Compound	Symmetry	Case	Theory	Remark	Volume per atom [Å³/atom]	measured
ordered Sn$_{0.5}$Ge$_{0.5}$S$_{0.25}$Se$_{0.75}$	I4/mmm	under an applied pressure of 3 GPa	SCAN	-	23	-
MnPdSeS$_{3}$	Cm	+0.8% [010] uniaxial strain	SCAN+rVV10	-	19	-
W$_{2}$ReSSe$_{5}$	Cm	(001) in-plane biaxial strain of +1.5%	r²SCAN+D3(BJ)	-	20	-
TaS$_{2}$	R$\bar{3}$m	under an applied pressure of 6 GPa	rev-vdW-DF2	-	18	TaS2 (Fmm2) at ambient pressure: volume = 35.06 Å³/atom (diffraction)
Ba$_{2}$Ni$_{2}$Sn	C2/c	-	r²SCAN	-	26	-
ordered GeS$_{0.25}$Te$_{0.75}$	R3m	-	HSE	-	26	-
K$_{2}$PdHg$_{2}$Cl$_{8}$	C2/m	(100) in-plane biaxial strain of +1.5%	GGA-PBEsol	-	27	-
Y$_{2}$VAsO$_{8}$	I$\bar{4}$	-	CHGNet 0.3.0 (machine-learned potential)	-	12	-
Pd$_{3}$SeS$_{5}$	R3	(0001) in-plane biaxial strain of +1%	rev-vdW-DF2	-	18	-
Sb2AsBi	I-42d	-	GGA-PBEsol	-	27	-
cubic BaZrO3	Pm-3m	-1% biaxial strain in the (110) plane	rigid-ion Morse (force field)	-	15	unstrained BaZrO3 (Pm-3m): volume = 14.73 Å³/atom (diffraction)
FeMnNi$_{3}$	Cmcm	under an applied pressure of 2.5 GPa	MACE-MPA-0 (machine-learned potential)	doubtful: it relaxed to a cell whose proportions differ from the given one's by over 8%	11	-
MnFe$_{9}$CoPt	I4/mmm	ordered I4/mmm structure with 100% unlike-atom pairs	GGA-PBEsol	-	11	-
BiTiF$_{6}$	R$\bar{3}$	-	r²SCAN	-	15	-
ordered Hg$_{0.5}$Zn$_{0.5}$SnSb$_{2}$	Ama2	-	r²SCAN	-	33	-
YScAu$_{2}$Cd$_{2}$	P4/mmm	(110) in-plane biaxial strain of +1.5%	SevenNet-0 (machine-learned potential)	-	22	-
PtAg3Cu4	Pmm2	+1.5% biaxial strain in the (010) plane	r²SCAN	-	14	-
TmTlTe$_{2}$	R$\bar{3}$m	-	GGA-PBEsol	not the ground state	32	-
ordered SrMg$_{0.5}$Cd$_{1.5}$SbBi	Cm	-	HSE	-	32	-
W$_{7}$Ni	I4/mmm	-	MACE-MPA-0 (machine-learned potential)	-	16	-
Pd$_{7}$Cu$_{2}$	C2/m	-	r²SCAN	-	14	-
Rb2K2ZnP2	R-3m	-	GGA-PBEsol	-	35	-
BeZn2Se2Te	P3m1	+1.5% biaxial strain in the (10-10) plane	HSE	-	23	-
MoNi$_{5}$Si$_{6}$	P4mm	-	HSE	-	12	-